{"formula": "Si₈TaTiZr₂", "sg": "Amm2", "xc": "PET-OMAD-S (machine-learned potential)", "formation enthalpy [eV atom⁻¹]": -0.7}
{"formula": "ordered Ge₀.₅Si₀.₅O₂", "sg": "Pmn2₁", "case": "+2.4% biaxial strain in the (001) plane", "xc": "HSE06@PBE", "calculated minimum vertical band gap [eV]": 4.400}
{"formula": "Ga3PAs2", "sg": "P3m1", "xc": "PET-OMat-S (machine-learned potential)", "G_Hill [GPa]": 40.92, "Hill-averaged Young's modulus [GPa]": 101.1, "C11 [GPa]": 125.0, "C12 [GPa]": 36.77, "C13 [GPa]": 28.97, "C33 [GPa]": 134.9}
{"formula": "AuO₂", "sg": "P4₂/mnm", "xc": "r2SCAN+rVV10", "remark": "doubtful: it includes the strain energy of another functional's geometry", "energy relative to the Cmcm phase [meV atom⁻¹]": -155.7}
{"formula": "HfN₈Si₅", "sg": "I4̄", "xc": "GLLB-SC", "conduction-band effective mass [mₑ]": 0.48}
{"formula": "antifluorite Mg₂Pb", "case": "-1.5% biaxial strain in the (001) plane", "xc": "PBEsol", "strain energy Es [meV atom⁻¹]": 2.958, "average in-plane stress (tensile positive) [GPa]": -1.179}
{"formula": "ordered AlAs₀.₅Sb₀.₅", "sg": "R3m", "xc": "PBEsol", "calculated VBM–CBM gap [eV]": 0.4}
{"formula": "PdNi5GeSi5", "sg": "Pmm2", "xc": "MACE-MPA-0 (machine-learned potential)", "remark": "doubtful", "G_Hill [GPa]": 58.64, "Hill-averaged Young's modulus [GPa]": 156.9, "C11 [GPa]": 180.3, "C12 [GPa]": 148.6, "C13 [GPa]": 118.4, "C33 [GPa]": 360.9}
{"formula": "InLi₂PTe", "sg": "P4/mmm", "xc": "r²SCAN", "formation enthalpy [eV atom⁻¹]": -0.6}
{"formula": "β-Mn₂O₇V₂", "sg": "C2/m", "case": "+3% uniaxial strain along [100]", "xc": "PBE", "magnetic moment per atom [μB/atom]": 0.9}
{"formula": "ReS₂SnTe₂", "sg": "Imm2", "case": "+0.5% biaxial strain in the (100) plane", "xc": "r²SCAN", "electronic density of states near the Fermi level (within about 0.4 eV) [states/eV per atom]": 0.355, "strain energy Es [meV atom⁻¹]": 0.105, "average in-plane stress (tensile positive) [GPa]": 0.259}
{"formula": "Si-XII", "xc": "HSE06", "remark": "doubtful: the gap is so narrow that the bands may be crossed or inverted", "calculated minimum vertical band gap [eV]": 1.260, "experimental value": "Si (diamond structure, Fd-3m): smallest direct gap = 3.35 eV (at Gamma point)"}
{"formula": "rock-salt PbSe", "sg": "Fm3̄m", "case": "+1% biaxial strain in the (111) plane", "xc": "LDA", "calculated VBM–CBM gap [eV]": 0.0, "experimental value": "unstrained PbSe (cubic, Fm-3m): band gap = 0.28 eV"}
{"formula": "Li₇Mo", "sg": "Fm3̄m", "xc": "PBE", "magnetic moment per atom [μB/atom]": 0.4}
{"formula": "Al₈Cu₆IrRu", "sg": "Cmmm", "xc": "revPBE", "volume [Å^3/atom]": 14}
{"formula": "ordered AlP₀.₅As₀.₅", "sg": "R3m", "xc": "WC", "calculated VBM–CBM gap [eV]": 1.3}
{"formula": "AlN", "case": "atomically thin sheet, +1.6% uniaxial strain along a shortest lattice vector", "xc": "PBE0@PBE", "calculated VBM–CBM gap [eV]": 4.8}
{"formula": "B₄In₂N₃P₃", "sg": "P3m1", "xc": "rev-vdW-DF2", "formation enthalpy [eV atom⁻¹]": 0.4}
{"formula": "BaO₉Sr₂Ti₃", "sg": "P4/mmm", "case": "-1.6% biaxial strain in the (001) plane", "xc": "r²SCAN", "lattice constant a [Å]": 3.879, "unit-cell parameter c [Å]": 11.95, "ρ_calc [g/cm³]": 5.542, "mean nearest-neighbour (NN) spacing [Å]": 2.110, "shortest O–X distance (X in the first shell) [Å]": 1.939, "longest center-to-vertex distance in the O coordination polyhedron [Å]": 2.047}
{"formula": "Sn2Ge2SeSTe2", "sg": "Pm", "case": "+3% biaxial strain in the (001) plane, other dimensions held", "xc": "HSEsol", "calculated VBM–CBM gap [eV]": 1.1}
{"formula": "Sn2ZnO3", "sg": "C2/m", "xc": "PBEsol+D3(BJ)", "hole eff. mass (directional harmonic avg.) [mₑ]": 0.804}
{"formula": "AuCu₃Sn₄", "sg": "C2/m", "case": "+4.5% shear strain between [010] and [100]", "xc": "PBEsol", "mean nearest-neighbour (NN) spacing [Å]": 2.585, "shortest Cu–X distance (X in the first shell) [Å]": 2.493, "longest center-to-vertex distance in the Cu coordination polyhedron [Å]": 2.819}
{"formula": "Zn4S2SeTe", "sg": "P1", "case": "P1 order with 54% unlike pairs", "xc": "PET-OMat-S (machine-learned potential)", "formation enthalpy [eV atom⁻¹]": -0.7}
{"formula": "CoNiSi₄", "sg": "P4/mmm", "case": "+1% uniaxial strain along [001]", "xc": "PBEsol", "electronic density of states near the Fermi level (within about 0.2 eV) [states/eV per atom]": 0.203}
{"formula": "H₂O₃Se", "sg": "P1", "case": "at 2 GPa", "xc": "PBEsol+D3(BJ)", "hole eff. mass (directional harmonic avg.) [mₑ]": 2.198}
{"formula": "InO₃Sc", "sg": "R3c", "case": "-1% biaxial strain in the (10-10) plane", "xc": "PBEsol", "strain energy Es [meV atom⁻¹]": 1.933, "average in-plane stress (tensile positive) [GPa]": -2.551}
{"formula": "Ta3VO10", "sg": "Pm", "case": "+3.6% biaxial strain in the (001) plane", "xc": "LDA", "volume [Å^3/atom]": 14}
{"formula": "CoFe", "sg": "R3̄m", "xc": "PBE", "magnetic moment per atom [μB/atom]": 2.0, "experimental value": "CoFe (CsCl type (B2), Pm-3m): saturation moment per atom = 2.35 μB (atomically ordered)"}
{"formula": "Fe₂MnNi₅Pt₄", "sg": "Pmmm", "xc": "SevenNet-l3i5 (machine-learned potential)", "volume [Å^3/atom]": 13}
{"formula": "Ir₂La", "sg": "Fd3̄m", "case": "-1.2% uniaxial strain along [110]", "xc": "SevenNet-l3i5 (machine-learned potential)", "volume [Å^3/atom]": 19, "experimental value": "unstrained Ir2La (Fd-3m): volume = 18.92 Å³/atom (diffraction)"}
{"formula": "AsCr₄LiO₈", "sg": "I4̄m2", "case": "-1% biaxial strain in the (001) plane", "xc": "PBEsol", "largest local spin magnetic moment μ_spin [μB]": 2.243, "strain energy Es [meV atom⁻¹]": 1.160, "average in-plane stress (tensile positive) [GPa]": -1.843}
{"formula": "TiO2", "sg": "P3221", "case": "-0.8% uniaxial strain along [1-100]", "xc": "PET-MAD-S 1.6 (machine-learned potential)", "volume [Å^3/atom]": 20, "experimental value": "unstrained TiO2 (P42/mnm): volume = 10.39 Å³/atom (300 K, diffraction)"}